compound; space group; theory; result; measured
Ti4WPd3; P4/mmm, #123; DFT (r2SCAN); formation energy -0.40 eV per atom; -
GdVO4; I41/a; DFT (r2SCAN); "modulus of rigidity 61.1 GPa; elastic modulus 162 GPa; ν 0.32; density 6.18 g cm⁻³; inverse volume compressibility 150 GPa; A^U 0.40"; GdVO4 (I41/amd): density 5.47 g/cm³ (single crystal), bulk modulus 114.6 GPa (powder, ultrasonic measurements)
TaVCrRu; P4mm, #99; DFT (r2SCAN); N(EF) 0.31 per eV per atom; -
La2ZnMnO6; C2/m, #12; r2SCAN+U; largest sphere-integrated spin magnetisation 2.61 Bohr magnetons; -